First-principles data

orthorhombic zinc monoarsenide
functional: optB88-vdW
lattice constant a: 5.780 Å
lattice constant b: 7.291 Å
lattice constant c: 7.619 Å
expt.: a = 5.677, b = 7.28, c = 7.559 Å (X-ray diffraction, on the paper's own axes)

BeI2 (beryllium diiodide) in I41/acd
functional: vdW-DF-cx
volume: 32.6 Å³/atom
expt.: volume 33.01 Å³/atom (diffraction)

elemental bismuth-I
functional: revPBE+D3
bulk modulus: 43 GPa
expt.: bulk modulus 33 GPa (298 K)

rock-salt BaS in Fm-3m, on the r2SCAN+rVV10 structure
functional: HLE17
computed band gap: 3.21 eV
expt.: band gap 4.0 eV

RhGe in Pnma
functional: r2SCAN+D3
volume: 14.8 Å³/atom
expt.: volume 15.01 Å³/atom (diffraction)

L12 ZrRh3
functional: vdW-DF3-opt2
elastic constant C33: 339 GPa
elastic constant C44: 152 GPa
elastic constant C66: 152 GPa

cubic Cs2KMnF6
functional: r2SCAN+rVV10
spin moment of Mn: 3.25 μB

Heusler Pd2ZrIn
functional: LAK
formation energy: -0.65 eV/atom